Simulation summary

compound	symmetry	system	method	atomic volume [A^3/atom]	experiment
tetragonal nickel disilicide	I4/mmm, No. 139	-	GGA-PBE	12.9	NiSi2 (Fm-3m): volume 13.17 Å³/atom (diffraction)
cubic ordered Sn0.125Si0.875	P-43m, No. 215	-	revPBE	22.5	-
trigonal EuGeN2	P3m1, No. 156	-	SCAN	15.6	-
orthorhombic CsPd2F5	Imma, No. 74	biaxially strained by +2.25% in the (001) plane	PET-MAD-S 1.6 (machine-learned potential)	17.8	unstrained CsPd2F5 (Imma): volume 17.03 Å³/atom (diffraction)
orthorhombic ordered Cd0.1Zn0.9	Amm2, No. 38	at 7.5 gigapascals	GGA-PBEsol	13.6	-
tetragonal ordered Zr0.5Ti0.5O2	I41/amd, No. 141	biaxially strained by +0.5% in the (100) plane	GGA-PBE	12.6	-
Ag3Cu2NiSn2	Pmm2	-1.5% biaxial strain in the (001) plane	GGA-PBEsol	15.7	-
hexagonal Pt2Ge	P63/mmc, No. 194	-	SCAN	15.4	-
tetragonal Pb2ZrNbO6	P4/mmm, No. 123	uniaxial strain ε = +3% along [001]	GGA-PBEsol	13.8	-
rhombohedral ordered ZnSn0.5Si0.25Ge0.25O3	R3, No. 146	at 10 gigapascals	rigid-ion Morse (force field)	9.6	-
monoclinic ruthenium tetroxide	C2/c, No. 15	biaxially strained by +1.5% in the (100) plane	PET-MAD-S 1.6+D3(BJ) (machine-learned potential)	15.4	-
CoSnH3	Cmcm	-	PBE+D3(BJ)	10.0	-